DFT results

Calculations on wolframite InNbO4 with SCAN yield an enthalpy of formation of -2.52 eV per atom.

With revPBE, we obtain for Cs2Hg3I8 (Cm) (remark: it relaxed far from the starting structure) an enthalpy of formation of -0.71 eV per atom.

Calculations on KBiSe2 (R-3m) with revPBE+D3 yield an enthalpy of formation of -0.83 eV per atom.

With HSE06, corrected for spin-orbit coupling, we obtain for CuAu-I-type MnPt an enthalpy of formation of -0.84 eV per atom.

Experimentally, TiAl (P4/mmm) has a formation enthalpy of -72.7 kJ/mol. Calculations on gamma TiAl with r²SCAN+D4 yield an enthalpy of formation of -0.45 eV per atom.

Measurements on K3AlF6 (I41/a) find a formation enthalpy of -3326.3 kJ/mol (298 K). Calculations on β-K3AlF6 with PBE0 yield an enthalpy of formation of -3.31 eV per atom.

In the lab, PbSiO3 (P2/c) shows a formation enthalpy of -273.83 kcal/mol (alamosite). With optB88-vdW, we obtain for PbSiO3 (P2/c) an enthalpy of formation of -2.34 eV per atom.

Calculations on CuCd(SeO3)2 (P21/c) with r2SCAN meta-GGA yield an enthalpy of formation of -0.96 eV per atom.

Calculations on B2 LaAg with revPBE+D3 yield an enthalpy of formation of -0.17 eV per atom.

With vdW-DF-cx, we obtain for AlB2-type ErSi2 an enthalpy of formation of -0.55 eV per atom.

In the lab, ZnAl2O4 (Fd-3m) shows a formation enthalpy of -2071.1 kJ/mol (cubic, 298 K). With optB88-vdW, we obtain for gahnite (ZnAl2O4) an enthalpy of formation of -2.91 eV per atom.

In the lab, CdS (F-43m) shows a formation enthalpy of -148 kJ/mol (give or take 0.022, at 298 K, by oxide melt solution calorimetry). Calculations on zincblende CdS with r2SCAN meta-GGA yield an enthalpy of formation of -0.81 eV per atom.

Calculations on crednerite (CuMnO2) with PBE+U yield an enthalpy of formation of -1.47 eV per atom.

With r²SCAN, corrected for spin-orbit coupling, we obtain for monoclinic InTaO4 an enthalpy of formation of -2.63 eV per atom.

Calculations on Rb2TeI6 (Fm-3m) with optB86b-vdW yield an enthalpy of formation of -0.79 eV per atom.

With r²SCANh, we obtain for NaYbP2S6 (P-1) an enthalpy of formation of -1.02 eV per atom.

Measurements on As2S3 (P21/c) find a formation enthalpy of -91.61 kJ/mol, or -0.1899 eV/atom (298 K, fluorine bomb calorimetry). Calculations on orpiment (As2S3) (P21/c) with DFT (PBE) (remark: it relaxed far from the starting structure) yield an enthalpy of formation of -0.14 eV per atom.

Experimentally, ScRh3 (Pm-3m) has a formation enthalpy of -207 kJ/mol (give or take 0.015, by direct synthesis calorimetry). Calculations on L12 ScRh3 with vdW-DF-cx yield an enthalpy of formation of -0.61 eV per atom.

Experiment gives CuF2 (P21/c) a formation enthalpy of -542.7 kJ/mol (298 K). With DFT (PBE), we obtain for monoclinic CuF2 an enthalpy of formation of -1.52 eV per atom.

As measured, HfPd3 (P63/mmc) has a formation enthalpy of -354 kJ/mol (powder, direct synthesis calorimetry). With HSE06 hybrid DFT, we obtain for D024 HfPd3 (P63/mmc) an enthalpy of formation of -1.00 eV per atom.

Calculations on Hf3Ge2 (P4/mbm) with HSE06 hybrid DFT yield an enthalpy of formation of -0.78 eV per atom.

Calculations on Hg3Se2Br2 (C2/m) with DFT (PBE) yield an enthalpy of formation of -0.37 eV per atom.

When CaV2O6 (C2/m) is measured, the formation enthalpy is -2330 kJ/mol (298 K). With SCAN, we obtain for CaV2O6 (C2/m) an enthalpy of formation of -2.85 eV per atom.

With SCAN, we obtain for spinel CdIn2S4 an enthalpy of formation of -0.78 eV per atom.